DFT results

We ran GGA-PBEsol on CuHfKS3 in Cmcm, #63 and found that its calculated band gap is 0.64 eV. Experiment gives it an optical gap of 1.7 eV (roughly, at an unstated temperature, by diffuse reflectance, on a powder). We ran r²SCAN-L on AgSnY in P6_3mc, #186 and found that its calculated band gap is 0.00 eV. When FeTa2S6 in Cm is calculated with HSE06+D3, the calculated band gap is 1.93 eV. When the (010) facet of CRb in Pnma, #62 (9.4 Å thin film) is calculated with r²SCAN, the calculated band gap is 2.62 eV. We ran HSE on Ti3Te in Pm-3n and found that its calculated band gap is 0.00 eV. We ran r²SCAN on the (100) surface of IrPdZnSn in I-4m2 (8.3 Å film) and found that its calculated band gap is 0.00 eV. When Cr3C2 (chrome carbide) in Cmcm, #63 is calculated with HSE, the calculated band gap is 0.00 eV. When Cr3C2 (Pnma) is measured, the band gap is 0 eV (metallic, no gap). We ran HSE on the (11-20) facet of CNbTa in P3m1, #156 (4.7 Å thin film) and found that its calculated band gap is 0.00 eV.